formula	symmetry	functional	volume [Å³ per atom]	measured
Rh$_{2}$MoO$_{6}$	P4$_{2}$/mnm, tetragonal	r²SCAN+rVV10	10.6	volume = 10.68 Å³/atom (diffraction)
CaCuSF	P4/nmm, tetragonal	r²SCAN	15.0	-
Hf$_{14}$ZrWO$_{32}$	P1, triclinic	r²SCAN	11.5	-
TlInSe	P31m	r²SCAN+rVV10	29.0	-